compound; space group; system; theory; result; expt.
YPdCd; P-62m, #189; -; PBEsol; density of states within about 0.2 eV of the Fermi level 0.727 states/eV per atom; -
ZrAu4; I4/m, #87; -; MS1; density of states within about 0.2 eV of the Fermi level 0.348 states/eV per atom; -
MoCu2B4; Immm, #71; uniaxial strain ε = +1.5% along [010]; PBEsol; "density of states within about 0.2 eV of the Fermi level 0.558 states/eV per atom; energy relative to the unstrained cell 1.370 meV/atom; uniaxial stress, positive in tension 3.648 GPa"; -
MoSe3; Imma, #74; -; LDA; density of states within about 0.2 eV of the Fermi level 0.648 states/eV per atom; -
Co2B; I4/mcm, #140; pressurized to 7.5 GPa; r2SCAN; "density of states within about 0.2 eV of the Fermi level 0.495 states/eV per atom; spin polarisation near the Fermi level -50.98 %; largest spin moment on one atom 1.412 μB"; Co2B (tetragonal I4/mcm) at ambient pressure: ordered moment 0.76 μB (for Co, magnetization)
Sc3S; Cmcm, #63; +3% uniaxial deformation along [010], cell otherwise fixed; PBEsol; "density of states within about 0.2 eV of the Fermi level 0.959 states/eV per atom; energy relative to the unstrained cell 5.135 meV/atom; uniaxial stress, positive in tension 2.968 GPa"; -
Zr2CoGe2; C2/m, #12; pressurized to 15 GPa; r2SCAN; density of states within about 0.2 eV of the Fermi level 0.514 states/eV per atom; -
NbMo2S4Se2; P3m1; -; LAK; density of states within about 0.2 eV of the Fermi level 0.278 states/eV per atom; -